Simulation summary

(0001)-oriented Sc4HfAl2 surface (R-3m), 7.3 Å film | r2SCAN meta-GGA | calculated band gap 0.00 eV
Ni5Sn3 (Cmmm) | HSE06 hybrid DFT | calculated band gap 0.00 eV
(001)-oriented SrReF6 surface (Fm-3m), 13.0 Å film | HSE06 hybrid DFT | calculated band gap 3.63 eV
MgCd2Cl6 (C2/m), sheet, 3 layers | r2SCAN+D4 | calculated band gap 4.58 eV
(10-10)-oriented ZrPo surface (P6_3/mmc), 9.8 Å film | HSE06 hybrid DFT | calculated band gap 0.00 eV
(11-20)-oriented ScZrSnC surface (P-6m2), 8.3 Å film | HSE03 | calculated band gap 0.00 eV
tantalum ditelluride (R3m), 2D sheet, 2 layers | HSE03+SOC | calculated band gap 0.00 eV [measured: bulk TaTe2 (C2/m): band gap 0 eV (metallic, no gap)]
Ru2CuAl3 (P4/nmm), (100) surface, 4.2 Å film | HSE06 hybrid DFT | calculated band gap 0.00 eV
(11-20)-oriented In3Al2P4Sb surface (R3m), 4.1 Å film | DFT-LDA | calculated band gap 1.83 eV
Sn2S3Te (C2/m), 2D sheet, 2 layers | r2SCAN+D3(BJ) | calculated band gap 0.83 eV
Cs2RbTcO4 (I-42m) | TPSSh | calculated band gap 1.84 eV
LaAgAl4Ge2 (R-3m) | DFT (PBEsol) | calculated band gap 0.00 eV
(010)-oriented HfIrAl2 surface (Cmcm), 4.8 Å film | DFT (PBEsol) | calculated band gap 0.00 eV
(010)-oriented YSbS3 surface (P2_1/m), 8.1 Å film | HSE06 hybrid DFT | calculated band gap 2.30 eV
(001)-oriented MgFeF4 surface (C2/c), 7.1 Å film | HSE06 hybrid DFT | calculated band gap 3.74 eV
CaMg5InGa (C2/c) | AM05 | calculated band gap 0.00 eV
U3PdPt2In3 (P-6) | HSE06 hybrid DFT | calculated band gap 0.00 eV
strontium carbonate (P2_1/m) | DFT (PBEsol) | calculated band gap 4.48 eV
SrRuGa, thin film exposing the (101) face, about 8 Å thick (on the ordered crystal's own axes) | HSE06 hybrid DFT | calculated band gap 0.00 eV
thallium carbonate (C2/m) | HSE06 hybrid DFT | calculated band gap 4.31 eV
(10-10)-oriented Y3NiGa3Sn2 surface (P-62m), 18.7 Å film | HSE06 hybrid DFT | calculated band gap 0.00 eV
Cr2CuC (Pmmn) | DFT (PBEsol) | calculated band gap 0.00 eV
(101)-oriented Ti5Ga3 surface (I4/mcm), 4.4 Å film | HSE06 hybrid DFT | calculated band gap 0.00 eV
TlMnSbI6 (P312), (11-20) surface, 11.3 Å film | HISS | calculated band gap 3.00 eV